According to SevenNet-l3i5 (machine-learned potential), Ga3Al2As5 in Cm has a volume of 23.8 Å³ per atom.

At the DFT (LDA) level, a nanosheet of BN in P-6m2 (4 layers thick) shows a cleavage energy Ecl of 0.16 J m⁻².

At the HSE06@PBE level, a BiTaO4(110) slab in I4_1/amd (10.6 Å thick layer) shows a computed Eg^dir of 4.469 eV. Experiment gives bulk BiTaO4 (P-1) a band gap of 3.06 eV (powder, UV-vis diffuse reflectance).

According to DFT (r2SCAN), the (111) facet of diamond (C) (slab thickness 16.5 Å, H-passivated) has a computed Eg^dir of 3.023 eV. Experimentally, bulk C (diamond, Fd-3m) has a smallest direct gap of 7.12 eV (onset of direct absorption, natural diamond, optical absorption).

According to SevenNet-0 (machine-learned potential), In-site Pb (site 1 of 2) in In2GaSb3 in P3m1 (1/8 substitution) has an energy of substitution of 0.47 eV.

According to DFT-PBE, a EuCd2As2(0001) slab in P-3m1 (7.3 Å thick layer) has a specific surface energy of 0.41 J m⁻².

At the vdW-DF-C09 level, a sheet of α-MoO3 in Pnma (1 layer) shows a valence band maximum below the vacuum level of 8.37 eV. Experiment gives MoO3 (Pnma) an ionisation energy of 9.5 eV.

According to DFT (r2SCAN), Ga-site Hg (site 2 of 2) in Ga2AlN3 in P3m1 (1/8 substitution) has a computed largest gap near EF of 1.221 eV and a computed gap between the highest occupied and lowest unoccupied levels of 0.000 eV. In the lab, Ga2AlN3 (alloy, P63mc) shows a band gap of 4.09 eV (film, photoluminescence peak).

At the DFT-PBE level, Ta-site W in ordered Ta0.5Nb0.5P in Imm2 (1/9 substitution) (remark: doubtful: it includes the strain energy of another functional's geometry) shows an energy of substitution of 0.97 eV.

According to HSE06@PBE, the (11-20) surface of NaSbTe2 in P3m1 (13.0 Å film) (remark: doubtful: the cells may differ in a second way, such as a distortion that only some of them made, so their differences needn't come from the stated change) has an electron affinity (EA) of 4.25 eV.

According to GFN1-xTB (tight binding), ZrMo2S6 in Cm has a N(E) within ~0.4 eV of EF of 0.578 states/eV per atom.

At the DFT-PBEsol level, a neutral Y vacancy in Y3TlP4 in Pm-3m (simulation box of 32 atoms) (remark: doubtful: a label or description may not fit the structure that was computed) shows an average outward breathing displacement of the defect's nearest neighbours of -0.612 angstrom.